Simulation summary

compound  space group  system  functional  remark  result  measured
Na2CaMnP2O8  P-3m1  -  revTPSS  -  maximum atom-resolved spin moment 4.476 μB  -
SnVS3Se  Pm  -  DFT-HSE06  -  maximum atom-resolved spin moment 1.253 μB  -
PuZn2  P6/mmm  -  DFT-PBEsol  doubtful  maximum atom-resolved spin moment 4.823 μB  -
V2B2C  Cmcm  -  DFT-PBE  -  maximum atom-resolved spin moment 0.000 μB  -
beta-Mn2V2O7  -  ε_biax = -0.8% in the (001) plane  r2SCAN+SOC  -  maximum atom-resolved spin moment 4.470 μB; largest single-atom μ_orb (magnitude) 0.002 μB  unstrained Mn2V2O7 (alpha, triclinic, P-1): ordered moment 5.19 μB (single crystal, for Mn, 4 K, single-crystal neutron diffraction refinement)
AlB2-type CrB2  P6/mmm  -  DFT-PBEsol  -  maximum atom-resolved spin moment 0.648 μB  ordered moment 0.5 μB (hexagonal C32 (AlB2-type), single crystal, for Cr, neutron scattering)
NaMoIn2F6  P4/mmm  P4/mmm order with 33% unlike pairs  TPSSh  -  maximum atom-resolved spin moment 2.561 μB  -
MgVS2  C2/m  -  DFT-PBEsol  doubtful: differences from other cells or methods may come from unequal k-meshes, smearings or other settings  maximum atom-resolved spin moment 2.257 μB  -
A-type Gd2O3  -  shear strain of +1.8% between the [11-20] and [1-100] directions  DFT-r2SCAN  -  maximum atom-resolved spin moment 6.752 μB; E_strained − E_unstrained 0.743 meV/atom; shearing stress 0.938 GPa  -
CuFeS2  I-4  +1.5% uniaxial strain along [001]  DFT-HSE06  doubtful: the cell may not be fully relaxed  maximum atom-resolved spin moment 3.614 μB  unstrained CuFeS2 (chalcopyrite, I-42d): ordered moment 3.8 μB (for Fe)
BaVF6  R-3  -  GAM  doubtful  maximum atom-resolved spin moment 1.049 μB  -
PdNiF6  R-3  uudd state  DFT-r2SCAN  -  maximum atom-resolved spin moment 1.694 μB; relative energy E_rel (ferromagnetic start = 0) 4.350 meV per Ni atom  -
PbMn2F6  P-31m  alternating spin-up and spin-down (0001) planes  DFT-r2SCAN  -  maximum atom-resolved spin moment 4.607 μB; ΔE vs. FM start -0.73 meV per Mn atom  -
K3MnZn2F9  P63/mmc  -  PBE+U  -  maximum atom-resolved spin moment 4.670 μB  -
Cu2MnSn  Fm-3m  spins up-up-down-down  TM  -  maximum atom-resolved spin moment 3.576 μB  Cu2MnSn (Heusler, Fm-3m): ordered moment 4.1 μB (for Mn)
Pb2FeTaO6  Pmm2  +1% uniaxial strain along [001]  mBEEF  not the ground state  maximum atom-resolved spin moment 4.132 μB  unstrained Pb2FeTaO6 (alloy, R3m): ordered moment 3.08 μB (for Fe, 10 K, neutron powder diffraction)
OsS2Br12  C2/m  -  HISS  -  maximum atom-resolved spin moment 1.548 μB  -
BaNiTe2O8  R-3  -  PBE0  -  maximum atom-resolved spin moment 1.726 μB; median optical transition energy 10.75 eV  -
Ag2NiGeSe4  I-4  spins alternating (001) planes  DFT-HSE06  -  maximum atom-resolved spin moment 1.526 μB; ΔE relative to the ferromagnetic (FM) start -1.87 meV per Ni atom  -
LiCrS2  P-3m1  -  WC  not the ground state  maximum atom-resolved spin moment 2.690 μB; magnetocrystalline anisotropy energy (MAE, easy axis positive) -0.004 meV/atom; MAE density (easy axis if positive) -0.045 MJ/m³; atomic orbital magnetic moment (most magnetic element) -0.025 μB  ordered moment 2.26 μB (powder, for Cr, neutron diffraction)
Ni2GeO4  Fd-3m  -  PBEsol+SOC  -  maximum atom-resolved spin moment 1.542 μB; largest single-atom μ_orb (magnitude) 0.143 μB  ordered moment 2.2 μB (spinel, for Ni, neutron diffraction)
FeSbO4  I4_1md  ε_biax = +1.2% in the (001) plane  DFT-HSE06  doubtful: the result may have an error that comes from the set-up or the analysis  maximum atom-resolved spin moment 4.173 μB  -
CoInAlSe4  I-4  -  DFT-r2SCAN  -  maximum atom-resolved spin moment 2.423 μB  -
LiCe2RuO6  C2/m  -  DFT-r2SCAN  -  maximum atom-resolved spin moment 1.092 μB  -
GdYO4  Cm  in the unit cell of LuYO4  PBEsol+SOC  -  maximum atom-resolved spin moment 6.730 μB; largest single-atom μ_orb (magnitude) 0.014 μB  -
MnCl2  P4/nbm  -  DFT-r2SCAN  -  maximum atom-resolved spin moment 4.571 μB  -
Ba2MnP2O8  C2/m  ε_biax = +1.6% in the (001) plane  HISS  -  maximum atom-resolved spin moment 4.397 μB; E_strained − E_unstrained 3.841 meV/atom; direction-averaged in-plane stress σip (positive for tension) 2.278 GPa  -
VWMoSe6  P3m1  -  DFT (LDA)  -  maximum atom-resolved spin moment 0.001 μB  -
C14H20CuF12N2O2  P2/c  -  r2SCAN+D3(BJ)  -  maximum atom-resolved spin moment 0.620 μB  -
Cs2MnF5  P4/mmm  +1.5% biaxial strain in the (001) plane  B1WC  not the ground state  maximum atom-resolved spin moment 3.729 μB  -
MnRe2O8  P-3m1  -  r2SCAN+rVV10  not the ground state  maximum atom-resolved spin moment 4.279 μB  -
La5Ni2Sn4  Pbam  -  DFT-PBE  -  maximum atom-resolved spin moment 0.000 μB  -